| Compound | Symmetry | System | measured | Method | Remark | Volume per atom [Å³/atom] |
|---|---|---|---|---|---|---|
| cubic Pb2HfSrO6 | F-43m, #216 | - | - | DFT-r2SCAN | - | 15 |
| cubic Cu3AsS4 | P-43m, #215 | - | Cu3AsS4 (Pmn21): volume 18.27 Å³/atom (diffraction) | PET-MAD-S 1.6 (machine-learned potential) | - | 18 |
| cubic Ti3Ge | Pm-3n, #223 | - | - | DFT-PBEsol | - | 15 |
| tetragonal Ag3V | I4/mmm, #139 | - | - | MACE-MPA-0 (machine-learned potential) | not the ground state | 17 |
| trigonal ZrHf4Se8Te2 | P3m1, #156 | at p = 2 GPa | - | r2SCAN+rVV10 | - | 25 |
| rhombohedral MoV3Nb2 | R-3m, #166 | (0001)-plane biaxial strain: -1% | - | PET-OMAD-S (machine-learned potential) | - | 15 |
| X2 phase Y2SiO5 | - | (001)-plane biaxial strain: +1% | unstrained Y2SiO5 (C2/c): volume 13.32 Å³/atom (diffraction) | DFT-r2SCAN | - | 14 |
| CsPbSb | P63mc | - | - | vdW-DF-C09 | - | 42 |
| hexagonal Li3Sb | - | (0001)-plane biaxial strain: +3.6% | unstrained Li3Sb (P63/mmc): volume 19.88 Å³/atom (diffraction) | DFT-PBEsol | - | 21 |
| rhombohedral Cd5SSeTe3 | R3m, #160 | R3m chemical order, 7% hetero-pairs | - | Stillinger-Weber (force field) | - | 31 |
| triclinic C6H5ClN2 | P-1, #2 | - | volume 12.61 Å³/atom (123 K, diffraction) | DFT (LDA) | - | 10 |
| rhombohedral TiV4C5 | R-3m, #166 | (0001)-plane biaxial strain: -1% | - | DFT-HSE06 | - | 9 |